Simulation summary

Task: estimate the PBE result for Co (Fm-3m).
Answer: density 8.903 g/cm³, mean distance to the nearest neighbour 2.496 Å, lattice constant a 3.530 Å and mean distance from the Co site to its 12 nearest neighbours 2.496 Å
Experimentally, it has a density of 8.8 g/cm³ (fcc, 298 K) and a = 3.554 Å (fcc, X-ray diffraction).

Q: What does PET-OMAD-S (machine-learned potential) give for ordered AgCuSe₀.₅Te₀.₅ (P4mm)?
A: The bulk modulus is 74 GPa.

Q: What does optB88-vdW give for a two-dimensional structure of Sb1 Sc1 Se1 Te2 (+2.4% biaxial strain in its plane) (remark: without LO-TO splitting)?
A: The top optical phonon is 227 cm-1.

Q: What does PBE+SOC give for the Li-La-In compound LiLaIn₆ (P4/mmm) (+3% uniaxial strain along [110])?
A: The density of states within about 0.2 eV of the Fermi level is 0.480 states/eV per atom.

Q: What does r2SCAN give for CoZn3Cr8O16 (C222)?
A: The net moment is 0.11 μB/atom.

Q: What does PBE give for scandium manganese germanide (ScMn₆Ge₆) (P6/mmm) (+3% uniaxial strain along [1-100])?
A: The volume is 14.4 Å³/atom.
Experiment gives unstrained ScMn6Ge6 (P6/mmm) a volume of 14.33 Å³/atom (diffraction).

Task: estimate the PW91 result for a two-dimensional structure of Cr1 Ge2 Mo1 Te6 (+2% uniaxial strain in its plane, at right angles to a shortest lattice vector, other dimensions held).
Answer: largest spin moment on one atom 3.354 μB, energy relative to the unstrained cell 2.848 meV/atom and uniaxial stress, positive in tension 1.052 N/m

Q: What does PBE give for a two-dimensional structure of Se1 Sn1 Te1?
A: The lowest optical phonon at the zone centre (negative if imaginary) is 22.81 cm⁻¹.